Computed values

Task: estimate the r2SCAN result for tetragonal CuZn2GaTe4 in #121 (remark: without LO-TO splitting).
Answer: highest Γ-point phonon frequency 200 cm^-1

Q: What does r2SCAN give for cubic HgTe in #216 ((110) in-plane biaxial strain of +1.5%)?
A: The density ρ is 7.549 g/cm³, the average nearest-neighbor distance is 2.859 Å, the shortest bond length from Hg to its first coordination sphere is 2.859 Å, the distance from Hg to its farthest first-shell neighbor is 2.867 Å and the strain perpendicular to the (110) plane is -1.366 %.
Experiment gives unstrained HgTe (zincblende, F-43m) a density of 8.12 g/cm³ (300 K).

Q: What does SCAN+rVV10 give for cubic ZrTaMo2 in #225 (fixed ZrTaNb2 cell)?
A: The near-Fermi-level density of states (DOS, window half-width ≈ 0.2 eV) is 1.276 states/eV per atom and the average vF is 4.897 10⁵ m/s.

Q: What does PET-OMat-S (machine-learned potential) give for hexagonal Cd2MgS3 in #186?
A: The volume per atom is 25.1 Å³ per atom.

Q: What does PBEsol give for tetragonal YVO4 in #141 (remark: without LO-TO splitting)?
A: The highest Γ-point phonon frequency is 902 cm^-1.
In the lab, YVO4 (I41/amd) shows a highest zone-centre phonon of 891 cm⁻¹ (powder, FT-Raman).

Q: What does r2SCAN+rVV10 give for orthorhombic Co4HfNbSi4 in #65?
A: The volume per atom is 12.7 Å³ per atom.

Task: estimate the PET-OMAD-S (machine-learned potential) result for rhombohedral CaAgIn2 in #160.
Answer: softest optical mode frequency at q = 0 (negative if unstable) 65.63 cm^-1

Task: estimate the HSEsol result for trigonal TiSTe in #164 (-4.5% equibiaxial strain in (0001), other strain components zero).
Answer: theoretical electronic band gap 0.00 eV

Q: What does revM11 give for trigonal W2S3Se in #156?
A: The theoretical electronic band gap is 5.38 eV.

Q: What does HSE06 give for monoclinic Pb2Zn2S3Te in #6?
A: The theoretical electronic band gap is 2.26 eV.

Q: What does HISS give for rhombohedral RbBrF2 in #166 (-2.25% equibiaxial strain in (0001), other strain components zero) (remark: without LO-TO splitting)?
A: The highest Γ-point phonon frequency is 500 cm^-1.

Q: What does PBEsol give for cubic K2SnNbO6 in #225?
A: The theoretical electronic band gap is 0.00 eV.